Computed values

1. Na₂CeS₃ in C2/m: DFT (r2SCAN) (remark: without LO-TO splitting) ω_max(Γ) 292 cm^-1
2. (H₃O)LiSO₄ in Pna2₁: DFT (r2SCAN) (remark: without LO-TO splitting) ω_max(Γ) 3008 cm^-1
3. K₂PdC₂ in P3̄m1: DFT (r2SCAN) (remark: without LO-TO splitting) ω_max(Γ) 1868 cm^-1; vs experiment: highest zone-centre phonon 1850 cm⁻¹ (powder, Raman)
4. Rb2HgF4 in I4/mmm: DFT (r2SCAN) (remark: has imaginary modes; without LO-TO splitting) ω_max(Γ) 379 cm^-1
5. Sr11Ir4O24 in I41/a: DFT (r2SCAN) (remark: without LO-TO splitting) ω_max(Γ) 740 cm^-1
6. Li₈NbO₆ in P1̄: DFT (r2SCAN) (remark: without LO-TO splitting) ω_max(Γ) 686 cm^-1
7. Na3Co2SbO6 in C2/m: r²SCAN+U (remark: without LO-TO splitting) ω_max(Γ) 612 cm^-1
8. K₂SrP₄O₁₂ in I4̄: DFT (r2SCAN) (remark: without LO-TO splitting) ω_max(Γ) 1272 cm^-1
9. SrAl2C2 in P-3m1: DFT (r2SCAN) (remark: without LO-TO splitting) ω_max(Γ) 579 cm^-1
10. melilite-type Ho₂Be₂SiO₇: DFT (r2SCAN) (remark: without LO-TO splitting) ω_max(Γ) 1030 cm^-1
11. Ag2InAlO4 in P-3m1: DFT (r2SCAN) (remark: without LO-TO splitting) ω_max(Γ) 701 cm^-1
12. K₄Al₃Si₃O₁₂Cl in P4̄3n: DFT (r2SCAN) (remark: without LO-TO splitting) ω_max(Γ) 1113 cm^-1